{"formula": "monoclinic As1 Bi4 Br1 Te4", "sg": "C2/m", "xc": "r2SCAN+rVV10", "ΔEf [eV per atom]": -0.3}
{"formula": "rhombohedral ordered Cd₀.₅Zn₀.₅Al₁.₅Ga₀.₅O₄", "sg": "R3m", "xc": "MACE-MPA-0 (machine-learned potential)", "ΔEf [eV per atom]": -2.5}
{"formula": "monoclinic ordered In₀.₅Ga₀.₅P₀.₇₅As₀.₂₅", "sg": "Cm", "xc": "r2SCAN+D3(BJ)", "remark": "doubtful: it includes the strain energy of another functional's geometry", "ΔEf [eV per atom]": -0.4}
{"formula": "rhombohedral ordered Mg₀.₅Zn₀.₅GeO₃", "sg": "R3", "xc": "SevenNet-0 (machine-learned potential)", "ΔEf [eV per atom]": -1.9}
{"formula": "rhombohedral K1 O3 Ta1", "sg": "R3̄", "xc": "DFT (PBE)", "ΔEf [eV per atom]": -2.6, "measured": "K1 O3 Ta1 (perovskite, Pm-3m): formation enthalpy = -1408 kJ/mol (powder, calorimetry)"}
{"formula": "orthorhombic Hf1 O4 Sn1", "sg": "Pmn2₁", "xc": "DFT (PBE)", "remark": "doubtful: it includes the strain energy of another functional's geometry", "ΔEf [eV per atom]": -2.5}
{"formula": "YNbO4", "sg": "P2/c", "xc": "r2SCAN meta-GGA", "ΔEf [eV per atom]": -3.5}
{"formula": "LiSrAl3P4", "sg": "P-43m", "xc": "PBE+D3", "ΔEf [eV per atom]": -0.6}
{"formula": "orthorhombic C1 Ge4 Si1 Sn4", "sg": "Imm2", "xc": "PET-OMat-S (machine-learned potential)", "ΔEf [eV per atom]": 0.3}
{"formula": "trigonal Pt6 S5 Se1 Te6", "sg": "P31m", "xc": "r2SCAN meta-GGA", "remark": "doubtful: it includes the strain energy of another functional's geometry", "ΔEf [eV per atom]": -0.4}
{"formula": "Pd4SiGe3", "sg": "Pm", "xc": "DFT (PBE)", "remark": "doubtful: it includes the strain energy of another functional's geometry", "ΔEf [eV per atom]": -0.5}
{"formula": "monoclinic C1 N5 Ti6", "sg": "C2/m", "xc": "BLYP", "remark": "doubtful: it includes the strain energy of another functional's geometry", "ΔEf [eV per atom]": -1.6}
{"formula": "ScIn3O6", "sg": "R32", "xc": "MACE-MPA-0 (machine-learned potential)", "ΔEf [eV per atom]": -2.2}
{"formula": "monoclinic Pt1 S4 Sn1", "sg": "P2/m", "xc": "PBE+D3(BJ)", "ΔEf [eV per atom]": -0.5}
{"formula": "cubic Co1 Ir3 Sb4 Ti4", "sg": "P4̄3m", "xc": "DFT (PBEsol)", "ΔEf [eV per atom]": -0.8}
{"formula": "cubic ordered Mn₂RuSi₀.₇₅Ge₀.₂₅", "sg": "P4̄3m", "xc": "DFT (PBEsol)", "remark": "doubtful", "ΔEf [eV per atom]": -0.3}
{"formula": "anti-CdI2-type Ti2O", "sg": "P-3m1", "xc": "DFT-LDA", "remark": "doubtful: it includes the strain energy of another functional's geometry", "ΔEf [eV per atom]": -2.1}
{"formula": "trigonal Al1 As2 In2 Sb1", "sg": "P3m1", "xc": "PET-OMAD-S (machine-learned potential)", "ΔEf [eV per atom]": -0.2}
{"formula": "cubic ordered ScAuSn₀.₂₅Ge₀.₇₅", "sg": "P4̄3m", "xc": "r2SCAN meta-GGA", "ΔEf [eV per atom]": -0.8}
{"formula": "orthorhombic Cs4 S2 Sn1 Te2", "sg": "Cmm2", "xc": "PET-OMAD-S (machine-learned potential)", "ΔEf [eV per atom]": -0.9}
{"formula": "hexagonal Ga1 Se1", "sg": "P6₃/mmc", "xc": "r2SCAN meta-GGA", "remark": "doubtful: it includes the strain energy of another functional's geometry", "ΔEf [eV per atom]": -0.4, "measured": "Ga1 Se1 (phase not stated): formation enthalpy = -161.2 kJ/mol"}
{"formula": "monoclinic Ge1 Si1 Ti1", "sg": "C2/c", "xc": "DFT (PBE)", "remark": "doubtful: it includes the strain energy of another functional's geometry", "ΔEf [eV per atom]": -0.5}
{"formula": "orthorhombic Co1 Cu4 Ir1 Mo1 W1", "sg": "Amm2", "xc": "r2SCAN meta-GGA", "ΔEf [eV per atom]": 0.2}
{"formula": "orthorhombic Ag1 Cr2 Cu1 S8 Ti2", "sg": "Imm2", "xc": "DFT (PBEsol)", "ΔEf [eV per atom]": -0.9}